Computed values

formula  symmetry  theory  remark  top zone-centre optical mode [cm-1]  observed
hexagonal ordered ZrBr1.5Cl1.5  P-62m  r2SCAN+rVV10  without LO-TO splitting  317  -
tetragonal LaGaO3  I4/mcm  r²SCAN  without LO-TO splitting  731  -
KNaLi2(SO4)2  P-3m1  r2SCAN+rVV10  without LO-TO splitting  1163  -
LiUO2(BO3)  P-1  r2SCAN+rVV10  without LO-TO splitting  1344  -
monoclinic LiClO2  C2/m  r2SCAN+rVV10  without LO-TO splitting  879  -
rhombohedral NaMgAlF6  R3  r²SCAN  without LO-TO splitting  624  -
Cs2BiReO6  R3  r²SCAN  without LO-TO splitting  886  -
rhombohedral AgBiSe2  R-3m  r2SCAN+rVV10  without LO-TO splitting  160  -
rhombohedral Li2GeWO6  R3  PBEsol  without LO-TO splitting  886  -
monoclinic LiAsTe2  Cc  r2SCAN+rVV10  without LO-TO splitting  231  -
hexagonal LiRaF3  P63/mmc  HSE06  without LO-TO splitting  576  -
tetragonal NaAlSiO4  I-4  PBEsol  without LO-TO splitting  946  -
orthorhombic Rb3Sn2F7  Fmm2  r²SCAN  without LO-TO splitting  402  -
monoclinic Na4C2N4H2(CN2)  C2  r²SCAN  without LO-TO splitting  3320  -
NaBeF3  R-3c  r2SCAN+rVV10  without LO-TO splitting  1059  -
trigonal CaCd2As2  P-3m1  r²SCAN  without LO-TO splitting  188  -
triclinic Te2O3F2  P-1  r2SCAN+D4  without LO-TO splitting  736  -
RbNaHfF6  Pna21  r²SCAN  without LO-TO splitting  593  -
orthorhombic ScOBr  Pmmn  r²SCAN  without LO-TO splitting  573  -
cubic Ba2YAsO6  Fm-3m  r²SCAN  without LO-TO splitting  740  -
monoclinic YP2O6F  C2  LDA  without LO-TO splitting  1277  -
rhombohedral TlLaSe2  R-3m  r²SCAN  without LO-TO splitting  153  -
rhombohedral RbBF4  R3m  r²SCAN  without LO-TO splitting  1057  -
sillimanite (Al2SiO5)  Pnma  HSE06  without LO-TO splitting  1187  -
SrS3O10  P1  r2SCAN+rVV10  without LO-TO splitting  1428  -
trigonal NaSnBr3  P31c  r2SCAN+rVV10  without LO-TO splitting  199  -
tetragonal Cu4HfS4  I-42m  r2SCAN+rVV10  without LO-TO splitting  426  -
NaAgAs2S4  P1  r²SCAN  without LO-TO splitting  376  -
TiO2  P2/m  r²SCAN  without LO-TO splitting  887  TiO2 (rutile, P42/mnm): highest zone-centre phonon 826 cm⁻¹ (Raman)
orthorhombic PtP2H2  Pbca  r2SCAN+rVV10  without LO-TO splitting  1972  -
cubic RbTlCl2  Fm-3m  r2SCAN+rVV10  without LO-TO splitting  143  -
rhombohedral RbNaPb2Te3  R3m  r²SCAN  without LO-TO splitting  237  -